We ran r2SCAN on Ba2PrNbO6 in P21/c and found that its volume is 16.1 Å³ per atom. As measured, it has a volume of 15.77 Å³/atom (diffraction). When RbSbO3 in No. 148 is calculated with optB86b-vdW, the volume is 16.8 Å³ per atom. We ran r²SCAN+U on CuNi(BO3)F in Pna21 and found that its volume is 9.5 Å³ per atom. We ran r²SCAN+U on CaFe2F6 in No. 12 and found that its volume is 13.5 Å³ per atom. When LiTiAl2 in No. 139 is calculated with r2SCAN, the volume is 15.9 Å³ per atom. We ran r²SCAN+rVV10 on Ca3Cu2Zn2P4 in No. 164 and found that its volume is 18.4 Å³ per atom. In experiments on it, the volume is 18.71 Å³/atom (diffraction). When MgNi2B2 in No. 65 is calculated with r2SCAN, the volume is 9.9 Å³ per atom. We ran r²SCAN+rVV10 on strontium hydroxide chloride (Sr(OH)Cl) in No. 186 and found that its volume is 18.0 Å³ per atom. When AcBi2NiNpO9 in P21 is calculated with r²SCAN+U, the volume is 14.9 Å³ per atom. We ran r2SCAN on PdV2S4 in I-4m2 and found that its volume is 17.1 Å³ per atom. We ran PBE on SiB4N5 in No. 8 (spin polarization neglected) and found that its volume is 11.9 Å³ per atom. We ran r²SCAN+rVV10 on TaCCl in No. 59 and found that its volume is 18.3 Å³ per atom. We ran r²SCAN+U+rVV10 on MnF3 in C2/c and found that its volume is 12.0 Å³ per atom. When MnF3 (C2/c) is measured, the volume is 12.55 Å³/atom (diffraction). When LuThAu in Pnma is calculated with r2SCAN, the volume is 26.4 Å³ per atom. We ran r²SCAN+rVV10 on SrPbBr4 in No. 4 and found that its volume is 33.0 Å³ per atom. We ran r²SCAN+rVV10 on uranium nitride bromide (UNBr) in No. 139 and found that its volume is 23.6 Å³ per atom. In experiments on UNBr (P4/nmm), the volume is 20.61 Å³/atom (diffraction). We ran r2SCAN on NaNi2S2 in No. 164 and found that its volume is 15.9 Å³ per atom. When TlHgCl3 in No. 221 is calculated with r²SCAN+rVV10, the volume is 28.3 Å³ per atom. When LiCu2RhCl6 in No. 5 is calculated with r²SCAN+rVV10, the volume is 19.2 Å³ per atom. We ran r2SCAN on ReRu2B3 in No. 109 and found that its volume is 10.2 Å³ per atom. When RhSbP in No. 14 is calculated with r2SCAN, the volume is 18.5 Å³ per atom. When CaCdGe in No. 186 is calculated with PBE, the volume is 23.9 Å³ per atom. When Li5Co2Cr3O10 in No. 2 is calculated with PBE, the volume is 8.6 Å³ per atom. When CuMn5O8 in No. 119 is calculated with r2SCAN, the volume is 10.7 Å³ per atom. When RbAg3S2 in No. 12 is calculated with r²SCAN+rVV10, the volume is 22.5 Å³ per atom. In experiments on it, the volume is 23.08 Å³/atom (diffraction). We ran r²SCAN+rVV10 on chlorine oxide trifluoride (ClOF3) in No. 14 and found that its volume is 13.8 Å³ per atom. We ran PBE on Sc2Hf5O13 in P1 and found that its volume is 13.7 Å³ per atom. When ZrTi2Nb in Fm-3m is calculated with PBE, the volume is 18.6 Å³ per atom. We ran r2SCAN on MgZnTi2O6 in No. 148 and found that its volume is 10.3 Å³ per atom. We ran r2SCAN on Co2O4H in No. 10 and found that its volume is 7.5 Å³ per atom. When ErIrSn in No. 189 is calculated with PBE, the volume is 21.0 Å³ per atom. We ran r2SCAN on Li4PdPt2O8 in No. 12 and found that its volume is 10.4 Å³ per atom.